DFT results

With DFT-r2SCAN, we obtain for Hf$_5$Pt$_3$ in P$\bar{4}$m2, tetragonal a volume per atom of 18.6 Å3/atom. Calculations on IrPSe in P2$_1$3, cubic with OFR2 yield a volume per atom of 16.4 Å3/atom. Calculations on TiSnS2Se2 in P-3m1 with r2SCAN+D3(BJ) yield a volume per atom of 22.7 Å3/atom. With DFT-r2SCAN, we obtain for NaAgPbCdCl$_6$ in R3, rhombohedral a volume per atom of 26.3 Å3/atom. With SOGGA, we obtain for HgMg$_4$STe$_4$ in R3m, rhombohedral a volume per atom of 31.0 Å3/atom. Calculations on PbCdSe$_2$ in P$\bar{4}$m2, tetragonal with PET-OMat-S (machine-learned potential) yield a volume per atom of 34.9 Å3/atom. In the lab, ZrCr2 (Fd-3m) shows a volume of 15.65 Å³/atom (diffraction). Calculations on C15 ZrCr$_2$ with SevenNet-l3i5 (machine-learned potential) yield a volume per atom of 15.2 Å3/atom. With DFT-r2SCAN, we obtain for GaGe$_2$P in I$\bar{4}$2d, tetragonal a volume per atom of 21.7 Å3/atom. With DFT-HSE06, we obtain for Rb$_2$InScS$_4$ in P$\bar{3}$m1, trigonal a volume per atom of 24.8 Å3/atom. Calculations on Sb$_2$GeO$_5$ in Cmc2$_1$, orthorhombic with MACE-MPA-0 (machine-learned potential) yield a volume per atom of 15.2 Å3/atom. Calculations on Ag2ZnGa2 in P-3m1 with DFT-HSE06 yield a volume per atom of 18.4 Å3/atom. Calculations on MgIr$_2$Sn$_2$ in P$\bar{3}$m1, trigonal (biaxial ε$_∥$ = +0.75%, (11$\bar{2}$0) plane) with DFT-r2SCAN yield a volume per atom of 18.9 Å3/atom. With MACE-MPA-0 (machine-learned potential), we obtain for MgCuCd2Se4 in I-42m a volume per atom of 27.4 Å3/atom. Calculations on Pb$_2$CdS$_3$ in Cmcm, orthorhombic with DFT-PBEsol yield a volume per atom of 23.8 Å3/atom. Calculations on Sr$_2$MnO$_3$ in Immm, orthorhombic with DFT-HSE06 yield a volume per atom of 14.8 Å3/atom. Calculations on WV$_5$N$_3$ in P3m1, trigonal with DFT-r2SCAN yield a volume per atom of 10.7 Å3/atom. Calculations on Mg$_5$PdAl in P4/mmm, tetragonal with BLYP yield a volume per atom of 21.4 Å3/atom. Calculations on ordered Ge$_{0.5}$Sn$_{0.5}$S in C2/m, monoclinic with SOGGA11 yield a volume per atom of 20.7 Å3/atom. Calculations on ordered ZnS$_{0.5}$Se$_{0.5}$ in I$\bar{4}$2d, tetragonal with DFT-PBEsol yield a volume per atom of 20.7 Å3/atom. With DFT-PBEsol, we obtain for SrZn$_2$F$_6$ in P$\bar{3}$1m, trigonal (uniaxial [1$\bar{1}$00] strain of +1%) a volume per atom of 14.1 Å3/atom. Experiment gives NiSe2 (Pa-3) a volume of 17.65 Å³/atom (diffraction). With HSE06+D3(BJ), we obtain for NiSe2 in P-3m1 a volume per atom of 16.8 Å3/atom. Calculations on AlCd in P$\bar{3}$m1, trigonal ((2,2) superlattice) with DFT-HSE06 yield a volume per atom of 20.0 Å3/atom. Calculations on VNi in P21/m with MEAM (force field) yield a volume per atom of 12.4 Å3/atom. With Stillinger-Weber (force field), we obtain for Cd$_3$ZnSTe$_3$ in Amm2, orthorhombic a volume per atom of 29.9 Å3/atom.